CNSn₂Zr₄ (P3̄m1, #164) by PET-OMat-S (machine-learned potential) (remark: without LO-TO splitting) → top zone-centre optical mode 561 cm^-1
yavapaiite-type BaO₈P₂Sn, -4.5% [010] uniaxial strain, lateral dimensions fixed by vdW-DF-C09 → electron effective mass 0.69 mₑ
Ga2SbI (P3m1) by PET-MAD-S 1.6 (machine-learned potential) (remark: doubtful: it includes the strain energy of another functional's geometry) → formation energy per atom -0.10 eV atom⁻¹
1T-TaSe2 (P-3m1), -1.5% biaxial strain in the (0001) plane by r²SCAN+rVV10 → V/N 21.7 A^3/atom; vs lab value: unstrained TaSe2 (P63/mmc): volume = 21.75 Å³/atom (diffraction)
PbS (P6₃mc, #186) by vdW-DF2 → V/N 30.7 A^3/atom; vs lab value: PbS (Fm-3m): volume = 25.86 Å³/atom (120 K, diffraction)
LaLiO₈W₂ (I4̄, #82) by PBEsol → electron effective mass 1.90 mₑ
Bi₂GaO₆Sc (R3, #146) by PBE → calculated minimum direct band gap 3.216 eV
Ba₄O₁₂PbSn₃ (Im3̄m, #229) by SevenNet-0 (machine-learned potential) → V/N 15.1 A^3/atom
Co₃GeSi₂Ti₃ (P6̄2m, #189), (0001) in-plane biaxial strain of -1.6% by PW91 → density of states N(E) averaged over approximately EF ± 0.2 eV 0.711 states/eV per atom
Al₃Ni (I4/mmm, #139) by PBE → frequency of the lowest Γ-point optical mode (negative values denote imaginary frequencies) 120.5 cm^-1
AlBNSb (P6̄m2, #187) by rev-vdW-DF2 → V/N 17.7 A^3/atom
paraelectric LiNbO3 (R-3c) by PBEsol → lattice constant a 5.183 Å, cell length c 13.65 Å, crystallographic density Dx 4.638 g cm⁻³, mean nearest-neighbor separation 1.970 Å, shortest Li nearest-neighbour distance 1.967 Å, first-shell Li bond distance (max.) 1.967 Å; vs lab value: a = 5.138, c = 13.499 Å (diffraction); LiNbO3 (trigonal 3m, R3c): density = 4.64 g/cm³ (single crystal)